{"formula": "Cu3NbTe2S2", "sg": "Cmm2", "xc": "HSE06+D3", "calculated minimum direct band gap [eV]": 2.10, "calculated band gap with SOC [eV]": 1.55, "mass per unit volume [g/cm3]": 5.66, "signed distance to the hull of all other phases (positive above) [meV atom⁻¹]": 110}
{"formula": "lithium calcium phosphide (Li4CaP2)", "sg": "R-3m", "xc": "r²SCAN", "calculated minimum direct band gap [eV]": 2.47}
{"formula": "magnesium gallium tin arsenide (MgGa2SnAs4)", "sg": "I-42m", "xc": "r²SCAN", "calculated minimum direct band gap [eV]": 0.79}
{"formula": "wolframite InTaO4", "sg": "P2/c", "xc": "HSE", "calculated minimum direct band gap [eV]": 5.50}
{"formula": "calcium indium phosphide (Ca3InP3)", "sg": "Pnma", "xc": "HSE", "calculated minimum direct band gap [eV]": 1.67, "calculated band gap with SOC [eV]": 1.66}
{"formula": "potassium tin oxide (K4SnO4)", "sg": "P-1", "xc": "HSE", "calculated minimum direct band gap [eV]": 4.07}
{"formula": "bismuth aluminum selenide (BiAl2Se4)", "sg": "P4/nnc", "xc": "HSE", "calculated minimum direct band gap [eV]": 3.06}
{"formula": "MgPSe2S", "sg": "C2/m", "xc": "HSE", "calculated minimum direct band gap [eV]": 3.15, "calculated band gap with SOC [eV]": 3.11}
{"formula": "K2Ca2Si2O7", "sg": "C2/m", "xc": "HSE", "calculated minimum direct band gap [eV]": 5.26}
{"formula": "Pb3GeO5", "sg": "P2_1", "xc": "HSE", "calculated minimum direct band gap [eV]": 3.31}
{"formula": "hafnium tin oxide (HfSnO4)", "sg": "P2/c", "xc": "r2SCANh", "calculated minimum direct band gap [eV]": 5.19, "mass per unit volume [g/cm3]": 8.33, "signed distance to the hull of all other phases (positive above) [meV atom⁻¹]": 30}
{"formula": "Ag4CdGe2S7", "sg": "Cc", "xc": "r2SCAN+rVV10", "calculated minimum direct band gap [eV]": 1.25}
{"formula": "ZnBe2Te3", "sg": "Imm2", "xc": "HSE", "calculated minimum direct band gap [eV]": 2.94}
{"formula": "Sr-gehlenite (Sr2Al2SiO7)", "sg": "Cmm2", "xc": "HSE", "calculated minimum direct band gap [eV]": 5.98, "experimental value": "Sr2Al2SiO7 (tetragonal, P-421m): optical gap 5.72 eV (powder, host absorption edge, undoped, diffuse reflectance)"}
{"formula": "thallium copper selenide (TlCu3Se2)", "sg": "C2/m", "xc": "r2SCANh", "calculated minimum direct band gap [eV]": 0.99, "calculated band gap with SOC [eV]": 0.68, "mass per unit volume [g/cm3]": 7.73, "signed distance to the hull of all other phases (positive above) [meV atom⁻¹]": -3}
{"formula": "lead bismuth selenide (PbBi2Se4)", "sg": "R-3m", "xc": "HSE06+D3", "calculated minimum direct band gap [eV]": 0.70, "calculated band gap with SOC [eV]": 0.00, "mass per unit volume [g/cm3]": 8.12, "signed distance to the hull of all other phases (positive above) [meV atom⁻¹]": 1, "experimental value": "band gap 0.32 eV"}
{"formula": "NaOCN", "sg": "R3m", "xc": "HSE", "calculated minimum direct band gap [eV]": 6.14}
{"formula": "Y2O2(CO3)", "sg": "Cmcm", "xc": "r²SCAN", "calculated minimum direct band gap [eV]": 4.84}
{"formula": "Y2GeO5", "sg": "C2/c", "xc": "HSE", "calculated minimum direct band gap [eV]": 5.80, "mass per unit volume [g/cm3]": 4.60, "signed distance to the hull of all other phases (positive above) [meV atom⁻¹]": -12, "experimental value": "Y2GeO5 (phase not stated): density 4.83 g/cm³"}
{"formula": "Tl3BO3", "sg": "P6_3/m", "xc": "r2SCAN+rVV10", "calculated minimum direct band gap [eV]": 1.78}
{"formula": "ordered Sb2Te2.5Se0.5", "sg": "P2/m", "xc": "HSE", "calculated minimum direct band gap [eV]": 0.35}
{"formula": "spinel CdFe2O4", "sg": "Fd-3m", "xc": "r2SCAN+U", "calculated minimum direct band gap [eV]": 2.44, "experimental value": "CdFe2O4 (alloy, Fd-3m): smallest direct gap 2.1 eV (film, 130 nm, optical absorption)"}
{"formula": "ordered Zr1.75Ti0.25MoO12P2", "sg": "P1", "xc": "HSE", "calculated minimum direct band gap [eV]": 4.59, "calculated band gap with SOC [eV]": 4.57, "mass per unit volume [g/cm3]": 3.28, "signed distance to the hull of all other phases (positive above) [meV atom⁻¹]": -1}
{"formula": "cesium gallium oxide (CsGaO2)", "sg": "Fd-3m", "xc": "HSE", "calculated minimum direct band gap [eV]": 4.83}
{"formula": "La2Ta2(TeO4)(PO4)4(SO4)", "sg": "P1", "xc": "HSE", "calculated minimum direct band gap [eV]": 4.07, "calculated band gap with SOC [eV]": 4.05, "mass per unit volume [g/cm3]": 3.94, "signed distance to the hull of all other phases (positive above) [meV atom⁻¹]": 96}
{"formula": "barium silver indium oxide (Ba2AgInO4)", "sg": "P4/mmm", "xc": "HSE", "calculated minimum direct band gap [eV]": 3.20, "calculated band gap with SOC [eV]": 2.48}
{"formula": "sodium silver antimonide (Na2AgSb)", "sg": "Cmcm", "xc": "HSE", "calculated minimum direct band gap [eV]": 1.15, "calculated band gap with SOC [eV]": 1.02}
{"formula": "Pb2Bi2Te4S", "sg": "P-3m1", "xc": "HSE06+D3", "calculated minimum direct band gap [eV]": 0.72, "calculated band gap with SOC [eV]": 0.16, "mass per unit volume [g/cm3]": 8.24, "signed distance to the hull of all other phases (positive above) [meV atom⁻¹]": 9}
{"formula": "Lu2SiO5", "sg": "C2/c", "xc": "HSE", "calculated minimum direct band gap [eV]": 6.16, "mass per unit volume [g/cm3]": 6.98, "signed distance to the hull of all other phases (positive above) [meV atom⁻¹]": 15, "experimental value": "Lu2SiO5 (monoclinic C2/c): optical gap 6.19 eV (single crystal, 298 K, Ce-doped, (31-1) plate, linear extrapolation of absorption edge, optical transmission)"}
{"formula": "orthorhombic Sr2ScGaO5", "xc": "HSE", "calculated minimum direct band gap [eV]": 4.51}
{"formula": "Bi2Sn3Se6", "sg": "R-3m", "xc": "HSE", "calculated minimum direct band gap [eV]": 0.43}
{"formula": "barium vanadium sulfide (Ba2VS4)", "sg": "P2_1/m", "xc": "r²SCAN", "calculated minimum direct band gap [eV]": 0.31}